DFT results

crystal  space group  case  functional  remark  result  measured
monoclinic Co₂MnNi₆  C2/m  -  r2SCAN meta-GGA  -  average Mn-site bond length (12 nearest neighbors) 2.510 Å  -
tetragonal Sc₄PtAuAg₆  I4mm  -  r2SCAN meta-GGA  -  compression modulus 108 GPa  -
cubic RbNa₂Bi  Fm3̄m  -  vdW-DF-cx  doubtful: it includes the strain energy of another functional's geometry  ΔHf -0.40 eV/atom  -
NaSc2BiO6  R3  -  HSE06 hybrid DFT  -  calculated lowest direct bandgap 3.483 eV  -
CuCrS2  R3m  -  MACE-MPA-0 (machine-learned potential)  -  V/N 18.5 Å^3/atom  volume = 16.35 Å³/atom (diffraction)
monoclinic LiAs₃O₈  C2/m  +1.5% (001) biaxial strain  DD-r2SCANH  -  calculated lowest direct bandgap 4.146 eV  -
cubic NaPbMnH₆  F4̄3m  -  WC  -  lowest zone-center optical phonon frequency (negative if imaginary) 85.70 cm⁻¹  -
CaCuSb2  P4/nmm  -  OFR2  -  density of electronic states g(E) within roughly 0.2 eV on either side of the Fermi level 0.440 states/eV per atom  -